trigonal Ga2 In1 P3 (space group P3m1, no. 156), biaxial ε∥ = -2.4%, (11-20) plane / GFN1-xTB (tight binding) / volume: 22.8 Å³/atom
21R-silicon carbide (space group R3m, no. 160) / PBE / volume: 10.7 Å³/atom; vs lab value: SiC (P3m1): volume = 10.35 Å³/atom (diffraction)
monoclinic Ag1 Au1 Cu2 La4 Se8 (space group P2, no. 3), uniaxial [010] strain of -3% / PBEsol / volume: 23.2 Å³/atom
CuAu-ordered Ga2PAs / r2SCAN / volume: 21.5 Å³/atom
tetragonal Mo1 Nb1 W2 (space group P4mm, no. 99) / PBEsol / volume: 16.0 Å³/atom
nevskite (BiSe) (space group P-3m1) / LDA / volume: 28.2 Å³/atom; vs lab value: BiSe (Fm-3m): volume = 26.87 Å³/atom (diffraction)
vanadium dioxide(R), spin-polarized, FM / PBE / volume: 10.0 Å³/atom; vs lab value: VO2 (P42/mnm): volume = 9.77 Å³/atom (diffraction)
tetragonal Gd1 La1 O6 V2 (space group P4/mmm, no. 123) / MACE-MPA-0 (machine-learned potential) (remark: not the ground state) / volume: 12.2 Å³/atom
alpha-magnesium hydride (space group P4_2/mnm, no. 136) / PBE / volume: 10.3 Å³/atom; vs lab value: volume = 10.27 Å³/atom (diffraction)
trigonal Hf1 Se4 Sn1 (space group P-3m1, no. 164), at 6 gigapascals / LDA / volume: 21.5 Å³/atom
rhombohedral Al1 Ga3 O6 (space group R3, no. 146) / PET-OMAD-S (machine-learned potential) / volume: 9.4 Å³/atom
monoclinic Ge3 Sn1 Te4 (space group Cm, no. 8), biaxial ε∥ = -1.5%, (001) plane / PBEsol (remark: doubtful: this method may have relaxed the cell to another structure than the given one) / volume: 27.1 Å³/atom
tetragonal silver (space group I4/mmm, no. 139) / LDA / volume: 16.2 Å³/atom; vs lab value: Ag (Fm-3m): volume = 17.05 Å³/atom (293 K, diffraction)
vacancy-ordered double perovskite cesium tin(IV) iodide, uniaxial [001] strain of -1% / r2SCAN / volume: 46.0 Å³/atom; vs lab value: unstrained Cs2SnI6 (Fm-3m): volume = 43.67 Å³/atom (293 K, diffraction)
tetragonal Ga6 K1 Na3 (space group I4mm, no. 107), at 3 gigapascals / LDA / volume: 21.2 Å³/atom
CuBiOTe (space group P4/nmm) / PBE / volume: 20.1 Å³/atom